{"formula": "In2Hg3S6", "sg": "#146", "xc": "G0W0 with spin-orbit coupling", "calculated band gap [eV]": 1.6}
{"formula": "PtAgBi2", "sg": "P-3m1", "xc": "r²SCAN+rVV10", "calculated band gap [eV]": 0.0}
{"formula": "Cu5Y18LiSi6S42", "sg": "#146", "xc": "r²SCANh", "calculated band gap [eV]": 2.8}
{"formula": "Bi2Sr3O", "sg": "#55", "xc": "HSE06 hybrid DFT", "remark": "without spin-orbit coupling", "calculated band gap [eV]": 0.1}
{"formula": "chalcopyrite MgSiAs2", "experiment": "optical gap 1.83 eV (at an unstated temperature)", "xc": "r²SCAN+rVV10", "calculated band gap [eV]": 1.4}
{"formula": "ZrIn2Se3", "sg": "#11", "xc": "G0W0 with spin-orbit coupling", "calculated band gap [eV]": 0.6}
{"formula": "Cs2AgBiCl6 double perovskite", "sg": "Fm-3m", "experiment": "band gap 2.77 eV (double perovskite)", "xc": "HSE06 hybrid DFT", "calculated band gap [eV]": 2.8}
{"formula": "BaGeTeO6", "sg": "#188", "xc": "HSE06 hybrid DFT", "calculated band gap [eV]": 5.0}